Computed values

With PET-MAD-S 1.6 (machine-learned potential), we obtain for CsSnI2Br perovskite (P4/mmm) a lowest optical phonon at the zone centre (negative if imaginary) of 11.49 cm⁻¹.
When SnBaO3 (Pm-3m) is measured, the volume is 13.87 Å³/atom (diffraction). With GGA-PBEsol, we obtain for SnBaO₃ (P6₃/mmc) a volume of 15 Å³/atom.
Calculations on Ge3Si (P-6m2) with GW (G₀W₀@PBE) (remark: doubtful: the step to a band edge, which was taken from another method's bands, may not hold here) yield a calculated band gap of 0.6 eV.
With GGA-PBEsol, we obtain for Fe₂BiRuO₆ (R3) (remark: not the ground state) an energy of formation of -1.1 eV/atom.